Simulation summary

r2SCAN+rVV10 predicts that Sn₂VO₄F [P2₁/c, #14] has a highest magnetic moment on any atom of 1.46 Bohr magnetons, a volume magnetization μ0M of 0.00 T and an energy of the lowest non-ferromagnetic order relative to the ferromagnetic state of -2 meV per magnetic atom.
r2SCAN+U gives Ti₂IrO₆ [P2₁/c, #14] a highest magnetic moment on any atom of 0.27 Bohr magnetons, a volume magnetization μ0M of 0.00 T, a magnitude of the spin polarisation P at the Fermi energy of 0.00 % and an energy of the lowest non-ferromagnetic order relative to the ferromagnetic state of -6 meV per magnetic atom.
r²SCAN predicts that La₅YGe₄ [P2₁/m, #11] (remark: the magnetic order is undecided) has a highest magnetic moment on any atom of 0.15 Bohr magnetons, a volume magnetization μ0M of 0.00 T, a magnitude of the spin polarisation P at the Fermi energy of 0.00 % and an energy of the lowest non-ferromagnetic order relative to the ferromagnetic state of -1 meV per magnetic atom.
r²SCAN predicts that CuV₈O₂₀ [C2, #5] (remark: the magnetic order is undecided) has a highest magnetic moment on any atom of 0.25 Bohr magnetons, a volume magnetization μ0M of 0.03 T, a magnitude of the spin polarisation P at the Fermi energy of 80 % and an energy of the lowest non-ferromagnetic order relative to the ferromagnetic state of -1 meV per magnetic atom.
r²SCAN gives HfNi₂N [P4/nmm, #129] (remark: the magnetic order is undecided) a highest magnetic moment on any atom of 0.49 Bohr magnetons, a volume magnetization μ0M of 0.21 T, a magnitude of the spin polarisation P at the Fermi energy of 76 % and an energy of the lowest non-ferromagnetic order relative to the ferromagnetic state of 3 meV per magnetic atom.
In experiments on Co2TiSi (Fm-3m), the saturation moment per atom is 0.4725 μB (polycrystal, 2 K, SQUID-VSM saturation magnetization). r²SCAN gives Co₂TiSi [P6₃/mmc, #194] a highest magnetic moment on any atom of 1.03 Bohr magnetons, a volume magnetization μ0M of 0.00 T, a magnitude of the spin polarisation P at the Fermi energy of 0.00 % and an energy of the lowest non-ferromagnetic order relative to the ferromagnetic state of -14 meV per magnetic atom.
r2SCAN+U predicts that NiW₂O₆ [P4₂/mnm, #136] has a highest magnetic moment on any atom of 1.63 Bohr magnetons, a volume magnetization μ0M of 0.00 T and an energy of the lowest non-ferromagnetic order relative to the ferromagnetic state of -3 meV per magnetic atom.
r²SCAN predicts that SrCuS2O6 [P-1] has a highest magnetic moment on any atom of 0.46 Bohr magnetons, a volume magnetization μ0M of 0.00 T and an energy of the lowest non-ferromagnetic order relative to the ferromagnetic state of -16 meV per magnetic atom.
r²SCAN predicts that Hf2NbCrC4 [R-3m] has a highest magnetic moment on any atom of 2.03 Bohr magnetons, a volume magnetization μ0M of 0.00 T, a magnitude of the spin polarisation P at the Fermi energy of 0.00 % and an energy of the lowest non-ferromagnetic order relative to the ferromagnetic state of -56 meV per magnetic atom.
r²SCAN predicts that Co₂Ru₅ [C2/m, #12] (remark: the magnetic order is undecided) has a highest magnetic moment on any atom of 2.07 Bohr magnetons, a volume magnetization μ0M of 0.51 T, a magnitude of the spin polarisation P at the Fermi energy of 21 % and an energy of the lowest non-ferromagnetic order relative to the ferromagnetic state of 1 meV per magnetic atom.
GGA-PBEsol predicts that Ni2Pd6Te [I4/mmm] (remark: the magnetic order is undecided) has a highest magnetic moment on any atom of 0.81 Bohr magnetons, a volume magnetization μ0M of 0.21 T, a magnitude of the spin polarisation P at the Fermi energy of 60 % and an energy of the lowest non-ferromagnetic order relative to the ferromagnetic state of 3 meV per magnetic atom.
r2SCAN+U predicts that BeMnCrO₄ [P2₁/c, #14] has a highest magnetic moment on any atom of 3.39 Bohr magnetons, a volume magnetization μ0M of 0.72 T and an energy of the lowest non-ferromagnetic order relative to the ferromagnetic state of -18 meV per magnetic atom.
r2SCAN+U predicts that Y2Ni2O5 [P21] has a highest magnetic moment on any atom of 1.57 Bohr magnetons, a volume magnetization μ0M of 0.00 T and an energy of the lowest non-ferromagnetic order relative to the ferromagnetic state of -62 meV per magnetic atom.
r²SCAN predicts that Ba₂VO₄ [I4/mmm, #139] has a highest magnetic moment on any atom of 0.75 Bohr magnetons, a volume magnetization μ0M of 0.00 T and an energy of the lowest non-ferromagnetic order relative to the ferromagnetic state of -66 meV per magnetic atom.
r2SCAN+rVV10 predicts that PtAlCrSe₄ [Imma, #74] has a highest magnetic moment on any atom of 2.92 Bohr magnetons, a volume magnetization μ0M of 0.00 T and an energy of the lowest non-ferromagnetic order relative to the ferromagnetic state of -9 meV per magnetic atom.
r²SCAN gives HfMo₃O₆ [C2, #5] a highest magnetic moment on any atom of 1.07 Bohr magnetons, a volume magnetization μ0M of 0.00 T, a magnitude of the spin polarisation P at the Fermi energy of 0.00 % and an energy of the lowest non-ferromagnetic order relative to the ferromagnetic state of -18 meV per magnetic atom.
r²SCAN gives Zr2Fe17 [P63/mmc] a highest magnetic moment on any atom of 2.88 Bohr magnetons, a volume magnetization μ0M of 1.96 T, a magnitude of the spin polarisation P at the Fermi energy of 39 % and an energy of the lowest non-ferromagnetic order relative to the ferromagnetic state of 85 meV per magnetic atom.
r2SCAN+U gives Sr₂YMnO₅ [P4/nmm, #129] a highest magnetic moment on any atom of 3.13 Bohr magnetons, a volume magnetization μ0M of 0.00 T and an energy of the lowest non-ferromagnetic order relative to the ferromagnetic state of -18 meV per magnetic atom.
r²SCAN predicts that InRuO₄ [P2₁/c, #14] has a highest magnetic moment on any atom of 1.36 Bohr magnetons and a volume magnetization μ0M of 0.00 T.
r²SCAN predicts that Mn₃FeAl₄ [P4/mmm, #123] has a highest magnetic moment on any atom of 3.15 Bohr magnetons, a volume magnetization μ0M of 0.06 T, a magnitude of the spin polarisation P at the Fermi energy of 18 % and an energy of the lowest non-ferromagnetic order relative to the ferromagnetic state of -38 meV per magnetic atom.
r²SCAN gives YV5Co3 [I4/mmm] a highest magnetic moment on any atom of 1.51 Bohr magnetons, a volume magnetization μ0M of 0.19 T and a magnitude of the spin polarisation P at the Fermi energy of 42 %.
r2SCAN+U predicts that copper(II) metaborate [R3̄, #148] (remark: the magnetic order is undecided) has a highest magnetic moment on any atom of 0.72 Bohr magnetons, a volume magnetization μ0M of 0.00 T and an energy of the lowest non-ferromagnetic order relative to the ferromagnetic state of 0.0 meV per magnetic atom.
r²SCAN predicts that TiTaCr [C2, #5] has a highest magnetic moment on any atom of 0.87 Bohr magnetons, a volume magnetization μ0M of 0.00 T and a magnitude of the spin polarisation P at the Fermi energy of 0.00 %.
r²SCAN gives Mn₂Co₄Ga [P4mm, #99] a highest magnetic moment on any atom of 3.42 Bohr magnetons, a volume magnetization μ0M of 1.70 T, a magnitude of the spin polarisation P at the Fermi energy of 9 % and an energy of the lowest non-ferromagnetic order relative to the ferromagnetic state of 10 meV per magnetic atom.
r2SCAN+rVV10 gives LiV₂S₄ [F4̄3m, #216] a highest magnetic moment on any atom of 1.39 Bohr magnetons, a volume magnetization μ0M of 0.29 T and an energy of the lowest non-ferromagnetic order relative to the ferromagnetic state of 12 meV per magnetic atom.
r²SCAN predicts that MnCo₂Ga₈ [Cmmm, #65] (remark: the magnetic order is undecided) has a highest magnetic moment on any atom of 2.91 Bohr magnetons, a volume magnetization μ0M of 0.00 T, a magnitude of the spin polarisation P at the Fermi energy of 0.00 % and an energy of the lowest non-ferromagnetic order relative to the ferromagnetic state of -2 meV per magnetic atom.
r2SCAN+U gives CaMnO(SeO3) [C2] a highest magnetic moment on any atom of 3.99 Bohr magnetons, a volume magnetization μ0M of 0.00 T and an energy of the lowest non-ferromagnetic order relative to the ferromagnetic state of -85 meV per magnetic atom.
r2SCAN+rVV10 gives marcasite-type NiSe2 [Pnnm] a highest magnetic moment on any atom of 1.15 Bohr magnetons, a volume magnetization μ0M of 0.00 T and an energy of the lowest non-ferromagnetic order relative to the ferromagnetic state of -139 meV per magnetic atom.
r²SCAN predicts that CaMnIrO₆ [P3̄1c, #163] has a highest magnetic moment on any atom of 2.42 Bohr magnetons, a volume magnetization μ0M of 0.00 T and an energy of the lowest non-ferromagnetic order relative to the ferromagnetic state of -116 meV per magnetic atom.
r²SCAN gives SrLa₂CuO₅ [C2/m, #12] a highest magnetic moment on any atom of 0.45 Bohr magnetons, a volume magnetization μ0M of 0.00 T and an energy of the lowest non-ferromagnetic order relative to the ferromagnetic state of -67 meV per magnetic atom.
r²SCAN gives MnFe2S4 [I-4] a highest magnetic moment on any atom of 4.12 Bohr magnetons and a volume magnetization μ0M of 0.39 T.
r²SCAN gives Fe₁₃Si₂ [P1̄, #2] a highest magnetic moment on any atom of 2.75 Bohr magnetons, a volume magnetization μ0M of 2.19 T, a magnitude of the spin polarisation P at the Fermi energy of 30 % and an energy of the lowest non-ferromagnetic order relative to the ferromagnetic state of 55 meV per magnetic atom.